Simulation summary

HSE06 on r²SCAN+rVV10 geometries run on (Ga + V)-doped rutile TiO₂ (8-f.u. cell, Ti sites substituted with 1 Ga and 1 V), lowest-energy configuration found, zero stress, space group P1 (remark: not checked against measurements) finished: calculated band gap = 3.12 eV
HSE06 on r²SCAN+rVV10 geometries run on 5-layer stack of MoS2 in AbA CaC AbA BaB AcA stacking, bottom-up stacking notation, uppercase anions (remark: not checked against measurements) finished: calculated band gap = 1.50 eV
LDA run on perovskite polymorph of SrTiO₃, (111) layer biaxially strained by -0.5%, P-1 space group (remark: not checked against measurements) finished: calculated band gap = 1.99 eV
PBEsol run on Hf-substituted perovskite SrTiO₃ (3 Hf on Ti sites per 8 formula units), SG P1, 1 SQS cell, unstressed (remark: not checked against measurements) finished: calculated band gap = 2.44 eV
HSE06 on r²SCAN+rVV10 geometries run on polar o-ZrO₂ with 6.25% of the cations replaced by Al and 1.56% of the O sites left vacant as compensation, (001) film, -3% biaxial strain, one Zr₃₀Al₂O₆₃ SQS (remark: not checked against measurements) finished: calculated band gap (counting any defect levels) = 5.20 eV
HSE06 on r²SCAN+rVV10 geometries run on wurtzite Al₀.₇₅Sc₀.₂₅N alloyed with Y at 12.5% of the cation sites, 0 GPa, one Al₃₀Sc₁₂Y₆N₄₈ quasirandom supercell, spatially uniform +P to −P switching through P6_3/mmc finished: calculated band gap (at the transition state) = 2.74 eV
RPBE//rev-vdW-DF2 run on cobalt diphosphide (No. 14) (remark: on a k-mesh that can miss the band edges) finished: calculated band gap = 0.50 eV; vs expt.: band gap = 0.34 eV (powder, temperature dependence of resistivity)
r²SCAN+rVV10 run on O-deficient, Ba-doped monoclinic Hf₀.₅Zr₀.₅O₂ (P21/c), 3.12% of cation sites holding Ba and 1.56% of O sites empty for charge neutrality, Zr₁₆Hf₁₅BaO₆₃ SQS supercell, one configuration, matched to the polar phase's (001) plane at +1% biaxial strain, own lowest-energy orientation (remark: not checked against measurements) finished: calculated band gap (counting any defect levels) = 4.28 eV
r2SCAN run on GaN (wurtzite), Zn content 16.7% and Sn content 16.7% of cation sites, stress-free, Ga₃₂Zn₈Sn₈N₄₈ SQS supercell, one configuration (remark: the same calculation in HSE06 missed its lab check) finished: calculated band gap (counting any defect levels) = 0.72 eV
HSE06 on r²SCAN+rVV10 geometries run on polar o-ZrO₂ with 3.12% of the cations replaced by Sr and 1.56% of the O sites left vacant as compensation, biaxially strained (-1%) (111) film, single Zr₃₁SrO₆₃ SQS, coherent polarization reversal through the tetragonal structure finished: calculated band gap (at the transition state) = 5.20 eV
HSE06 on r²SCAN+rVV10 geometries run on rock-salt MgO, (111) film clamped to the lattice of NbN, space group R-3m (remark: not checked against measurements) finished: calculated band gap = 5.44 eV
r²SCAN+rVV10 run on antipolar orthorhombic (Pbca) ZrO2 with Cr on 6.25% of the cation sites and compensating vacancies on 1.56% of the O sites, stress-free, one quasi-random Zr30Cr2O63 cell (remark: not checked against measurements) finished: calculated band gap (counting any defect levels) = 2.71 eV
HSE06 on r²SCAN+rVV10 geometries run on layered hexagonal (held flat) Zn0.67Mg0.33O with Ge on 2.08% of the cation sites and compensating vacancies on 2.08% of the cation sites, stress-free, one quasi-random Zn30Mg16GeO48 cell (remark: this method missed its lab check) finished: calculated band gap (counting any defect levels) = 3.03 eV
HSE06 on r²SCAN+rVV10 geometries run on monoclinic (P21/c) ZrO2 with Li on 6.25% of the cation sites and compensating vacancies on 4.69% of the O sites, stress-free, one quasi-random Zr30Li2O61 cell (remark: not checked against measurements) finished: calculated band gap (counting any defect levels) = 5.18 eV
DD-PBE0 on r²SCAN+rVV10 geometries run on SrTiO₃/CaHfO₃ superlattice (perovskite structure, (001) orientation), 1/1 cation-layer stacking, stress-free Pc structure (remark: not checked against measurements) finished: calculated band gap = 4.60 eV
r2SCAN run on zb-Al₀.₆₇Sc₀.₃₃N supercell with Mg substituted at 18.8% of the cation positions and 6.25% of the N positions emptied to compensate, stress-free, Al₂₃Sc₁₆Mg₉N₄₅ SQS supercell, one configuration (remark: the same calculation in HSE06 missed its lab check) finished: calculated band gap (counting any defect levels) = 1.53 eV
HSE06 on r²SCAN+rVV10 geometries run on antipolar o-Hf₀.₅Zr₀.₅O₂ (Pbca) with Ce substituted at 6.25% of the cation sites, Hf₁₅Zr₁₅Ce₂O₆₄ SQS supercell, one configuration, matched to the polar phase's (001) plane at 0% biaxial strain, own lowest-energy orientation (remark: not checked against measurements) finished: calculated band gap (counting any defect levels) = 4.15 eV
HSE06 on r²SCAN+rVV10 geometries run on 180° wall with an (100) wall plane in the polar o-phase (Pca2_1) of Hf₀.₇₅Zr₀.₂₅O₂, with the tetragonal pattern kept and the polar layers shifted by half a cell, cations ordered with one Zr in each 12-atom cell (remark: not checked against measurements) finished: calculated band gap (of a single domain, on the supercell's k-mesh) = 5.82 eV, calculated band gap (with the walls, on the supercell's k-mesh) = 5.79 eV, valence band edge relative to a single domain's = 0.01 eV, conduction band edge relative to a single domain's = -0.02 eV
r²SCAN+rVV10 run on ZB AlN containing 12.5% boron and 12.5% yttrium (cation basis), stress-free, Al₃₆B₆Y₆N₄₈ SQS supercell, one configuration (remark: the same calculation in HSE06 missed its lab check) finished: calculated band gap (counting any defect levels) = 2.70 eV
r2SCAN run on wurtzite AlN with Fe on 4.17% of the cation sites, stress-free, one quasi-random Al46Fe2N48 cell (remark: the same calculation in HSE06 missed its lab check) finished: calculated band gap (counting any defect levels) = 2.20 eV
HSE06 on r²SCAN+rVV10 geometries run on monoclinic (P21/c) Hf₀.₅Zr₀.₅O₂ with Gd on 3.12% and Sc on 3.12% of cation sites and compensating vacancies on 1.56% of O sites, stress-free, Hf₁₅Zr₁₅GdScO₆₃ SQS supercell, one configuration (remark: not checked against measurements; 4f levels left out) finished: calculated band gap (counting any defect levels) = 5.17 eV
LDA run on Sc-doped t-HfO₂ (P42/nmc) with 6.25% cation substitution, 1.56% charge-compensating and 1.56% uncompensated O vacancies per O site, stress-free, Hf₃₀Sc₂O₆₂ SQS supercell, one configuration (remark: not checked against measurements; the tetragonal cell is distorted, and is tetragonal only on average) finished: calculated band gap (counting any defect levels) = 1.11 eV
HSE06 on r²SCAN+rVV10 geometries run on polar o-Hf₀.₅Zr₀.₅O₂ co-doped on the cation sublattice with La (3.12%) and Ta (3.12%), stress-free, Hf₁₅Zr₁₅LaTaO₆₄ SQS supercell, one configuration (remark: not checked against measurements) finished: calculated band gap (counting any defect levels) = 5.31 eV
HSE06 on r²SCAN+rVV10 geometries run on AlN (wurtzite), Mg content 16.7% and Ta content 8.33% of cation sites, (0001) film biaxially strained by -1%, one Al₃₆Mg₈Ta₄N₄₈ SQS, P reversal in 48 f.u., lowest path found, path unconstrained finished: calculated band gap (at the transition state) = 3.00 eV